Calculated properties

We ran r²SCAN+U on MnTiCl4 (space group Imma) and found that its net magnetic moment μ is 0.50 μB per atom.
We ran r²SCAN+rVV10 on Sr3Sc2O5Cl2 (space group I4/mmm) and found that its net magnetic moment μ is 0.00 μB per atom.
When NaV2O4 (space group Pmc21) is calculated with r²SCAN+U, the net magnetic moment μ is 0.43 μB per atom.
When IrZn2In (space group Cmcm) is calculated with r2SCAN, the net magnetic moment μ is 0.00 μB per atom.
When NaFeO2 (space group P41212) is calculated with r2SCAN, the net magnetic moment μ is 0.00 μB per atom. In experiments on NaFeO2 (R-3m), the saturation moment per atom is 1.25 μB (in a saturating field, pulsed-field magnetization to 25 T).
We ran r²SCAN+rVV10 on Tl2InBSe6 (space group P1) and found that its net magnetic moment μ is 0.00 μB per atom.
We ran r2SCAN on SrMgTiO4 (space group P4/nbm) and found that its net magnetic moment μ is 0.00 μB per atom.
We ran r²SCAN+U on SrCoGe2O6 (space group P63) (remark: the magnetic order is undecided) and found that its net magnetic moment μ is 0.30 μB per atom.